First-principles data

WC run on intermetallic MnFe₃Ni₈ [Fmmm, no. 69], shear strain of +4.5% between the [001] and [010] directions finished: total magnetic moment per atom = 1.35 μB/atom
r2SCAN meta-GGA run on Ca₂MnCrF₁₀ (calcium manganese chromium fluoride) [P-1, no. 2], P = 6 GPa finished: total magnetic moment per atom = 0.50 μB/atom
HSE06 hybrid DFT run on intermetallic MnNi₆ [C2/m, no. 12], constrained to the MnFe₆ lattice finished: total magnetic moment per atom = 1.21 μB/atom
r2SCAN meta-GGA run on Br3 Cr1 H4 N1 [P6₃, no. 173] finished: total magnetic moment per atom = 0.44 μB/atom
HSE06 hybrid DFT run on MnZrO₃ (manganese zirconium oxide) [R3c, no. 161], biaxial ε∥ = -0.75%, (0001) plane finished: total magnetic moment per atom = 0.00 μB/atom
rev-vdW-DF2 run on MnTe₂ (manganese telluride) [R-3m, no. 166], biaxial ε∥ = -2.4%, (0001) plane finished: total magnetic moment per atom = 0.88 μB/atom
DFT (PBEsol) run on MnFe5Co2 [I4/mmm] finished: total magnetic moment per atom = 2.12 μB/atom
DFT-LDA run on MnBeSe₂ (manganese beryllium selenide) [P-4m2, no. 115], magnetic configuration: parallel finished: total magnetic moment per atom = 1.25 μB/atom
DFT-LDA run on As6 Cu4 N12 O1 [I-43m, no. 217] finished: total magnetic moment per atom = 0.10 μB/atom
r2SCAN meta-GGA run on Fe7V6 [R-3m] (remark: doubtful) finished: total magnetic moment per atom = 0.86 μB/atom
rSCAN run on intermetallic Hf₂Ir₅Mn [Amm2, no. 38] finished: total magnetic moment per atom = 0.46 μB/atom
OFR2 run on Ti2Co4GeAl [P4/mmm] finished: total magnetic moment per atom = 0.38 μB/atom
PBEsol+SOC run on Ti2FeIr2CuGa2 [P-4m2] finished: total magnetic moment per atom = 0.12 μB/atom
MS-B86bl run on Co2BiCu2In [P3m1] finished: total magnetic moment per atom = 0.38 μB/atom
rSCAN run on intermetallic Mn₃Ga [P6₃/mmc, no. 194] (remark: not the ground state) finished: total magnetic moment per atom = 1.48 μB/atom; vs experimental value: Mn3Ga (tetragonal D0_22, I4/mmm): saturation moment per atom 0.25 μB (approximate value)
r2SCAN+rVV10 run on RuF2I2 [Cmmm] (remark: not the ground state; doubtful: it relaxed to a cell whose proportions differ from the given one's by over 8%) finished: total magnetic moment per atom = 0.40 μB/atom
r2SCAN meta-GGA run on CrZnO2 [R-3m] finished: total magnetic moment per atom = 0.64 μB/atom
DFT (PBEsol) run on intermetallic Mn₂Pt₃Al [P4mm, no. 99], constrained to the Mn₂Au₃Al lattice finished: total magnetic moment per atom = 1.28 μB/atom
PBE+U run on SrEu₉Si₆ (strontium europium silicide) [I4/m, no. 87] finished: total magnetic moment per atom = 3.99 μB/atom
LDA (VWN) run on AlB2-type CrB₂ finished: total magnetic moment per atom = 0.13 μB/atom
r2SCAN meta-GGA run on intermetallic Fe₂PtNi₄ [Imm2, no. 44] finished: total magnetic moment per atom = 1.32 μB/atom
HSE06 hybrid DFT run on As2 Ca2 Cl2 O1 Ti2 [I4/mmm, no. 139] finished: total magnetic moment per atom = 0.21 μB/atom
DFT-LDA run on intermetallic WFe₂Ni [P4/mmm, no. 123], biaxial ε∥ = +1.6%, (001) plane finished: total magnetic moment per atom = 0.00 μB/atom
DFT-LDA run on Cu2CoCl4 [I-42m] finished: total magnetic moment per atom = 0.43 μB/atom
HSE06 hybrid DFT run on As2 Ba1 O8 V1 [C2/m, no. 12], +1% equibiaxial strain in (001), other strain components zero finished: total magnetic moment per atom = 0.08 μB/atom
MS-PBEl run on intermetallic Fe₃Pb [P6₃/mmc, no. 194], constrained to the Fe₃Sn lattice finished: total magnetic moment per atom = 1.88 μB/atom
AM05 run on C2 Cu1 K2 O6 [Fdd2, no. 43], P = 6 GPa finished: total magnetic moment per atom = 0.09 μB/atom
vdW-DF-cx+U run on Co2 Cu2 O6 Te1 [C2/m, no. 12] finished: total magnetic moment per atom = 0.55 μB/atom
r2SCAN+rVV10 run on intermetallic FeCoPt₄Ni₄ [P4mm, no. 99] finished: total magnetic moment per atom = 1.01 μB/atom
rVV10 run on VMnFeGa [F-43m] finished: total magnetic moment per atom = 0.23 μB/atom; vs experimental value: VMnFeGa (alloy, disordered L2_1-type Heusler, Fe/Mn mixed 50:50, Fm-3m): saturation moment per atom 0.23 μB (5 K, isothermal magnetization)
HSE06 hybrid DFT run on Ni₂Mo₃O₈ (nickel molybdenum oxide) [P6₃mc, no. 186], biaxial ε∥ = -1%, (0001) plane (remark: doubtful: a label or description may not fit the structure that was computed) finished: total magnetic moment per atom = 0.31 μB/atom
PBEsol+SOC run on intermetallic Pt₃Ni [P4/mmm, no. 123], ε = +1.6% along [001], all other strain components zero finished: total magnetic moment per atom = 0.31 μB/atom